Simulation summary

With PET-OMAD-S (machine-learned potential), we obtain for Al4 As1 P3 (R3m) a c44 of 35.84 GPa.

Measurements on NbN (hexagonal epsilon-NbN, P63/mmc) find a Poisson's ratio of 0.272 (ceramic, 300 K, ultrasonic interferometry), a longitudinal speed of sound of 8.77 km/s (ceramic, 300 K, ultrasonic interferometry), a transverse speed of sound of 4.91 km/s (ceramic, 300 K, ultrasonic interferometry) and a Debye temperature of 738 K (ceramic, 300 K, from elastic constants, ultrasonic interferometry). Calculations on niobium nitride (NbN) (I4₁md) with PET-MAD-S 1.6 (machine-learned potential) yield a c44 of 194.8 GPa, a Poisson's ratio (Voigt–Reuss–Hill average) of 0.211, a polycrystalline P-wave velocity of 8.461 km s⁻¹, a transverse sound velocity v_t of the polycrystalline aggregate of 5.121 km s⁻¹ and a θ_D^el of 759.8 K.

Calculations on CaF2-type nickel disilicide with GGA-PBEsol yield a c44 of 75.81 GPa.

Calculations on ZrCr₂N₃ (zirconium chromium nitride) (I4/mmm) with PET-OMat-S (machine-learned potential) (remark: not the ground state) yield a c44 of 52.76 GPa.

Calculations on TaVMoC₃ (tantalum vanadium molybdenum carbide) (P3m1) with MACE-MPA-0 (machine-learned potential) yield a c44 of 177.1 GPa.

Calculations on Li₂AgAl intermetallic (Fm3̄m) with GGA-PBEsol yield a c44 of 54.32 GPa and a Poisson's ratio (Voigt–Reuss–Hill average) of 0.316.

Calculations on Na2Mn2AsP (P4mm) with MACE-MPA-0 (machine-learned potential) (remark: not the ground state) yield a c44 of 24.94 GPa.

In the lab, NbNi2Ga (Fm-3m) shows a Debye temperature of 240 K (calorimetric, low-temperature specific heat). Calculations on NbNi₂Ga intermetallic (P4/mmm) with PET-OMat-S (machine-learned potential) yield a c44 of 111.7 GPa, a Poisson's ratio (Voigt–Reuss–Hill average) of 0.322, a polycrystalline P-wave velocity of 5.521 km s⁻¹, a transverse sound velocity v_t of the polycrystalline aggregate of 2.829 km s⁻¹ and a θ_D^el of 398.2 K.

Calculations on Ge5 Si4 Sn1 (I4̄m2) with PET-OMAD-S (machine-learned potential) yield a c44 of 44.07 GPa, a Poisson's ratio (Voigt–Reuss–Hill average) of 0.273, a hardness (Vickers, empirical estimate) of 5.575 GPa, a polycrystalline P-wave velocity of 5.196 km s⁻¹, a transverse sound velocity v_t of the polycrystalline aggregate of 2.903 km s⁻¹ and a θ_D^el of 340.7 K.

Measurements on Mo (Im-3m) find a C44 of 110 GPa (bcc), a plasma energy of 5.78 eV (from infrared Drude fit, optical), a Poisson's ratio of 0.293 (fiber), a longitudinal speed of sound of 6250 m/s (298 K) and a transverse speed of sound of 3350 m/s (bcc). Measurements on Mo (Im-3m) find a product of resistivity and mean free path of 6.2 10⁻¹⁶ Ω m² (film, 295 K, by Fuchs' model, Fuchs-Sondheimer fit of resistivity against thickness). Calculations on molybdenum (Mo) (Im3̄m) with LAK yield a c44 of 94.68 GPa, an intraband plasma frequency ω_p (isotropic average) of 8.106 eV, a product of resistivity and electron mean free path, averaged over directions of 6.878 10⁻¹⁶ Ω m², a Poisson's ratio (Voigt–Reuss–Hill average) of 0.296, a polycrystalline P-wave velocity of 6.391 km s⁻¹ and a transverse sound velocity v_t of the polycrystalline aggregate of 3.442 km s⁻¹.

Calculations on In2 P1 Sb1 (R3m) with PET-OMAD-S (machine-learned potential) yield a c44 of 17.97 GPa, a Poisson's ratio (Voigt–Reuss–Hill average) of 0.316, a hardness (Vickers, empirical estimate) of 3.145 GPa, a polycrystalline P-wave velocity of 3.813 km s⁻¹, a transverse sound velocity v_t of the polycrystalline aggregate of 1.977 km s⁻¹ and a θ_D^el of 212.5 K.

With MACE-MPA-0 (machine-learned potential), we obtain for MnPtBi intermetallic (P4₂/mmc) a c44 of 17.72 GPa, a Poisson's ratio (Voigt–Reuss–Hill average) of 0.369, a polycrystalline P-wave velocity of 3.219 km s⁻¹, a transverse sound velocity v_t of the polycrystalline aggregate of 1.467 km s⁻¹ and a θ_D^el of 175.4 K.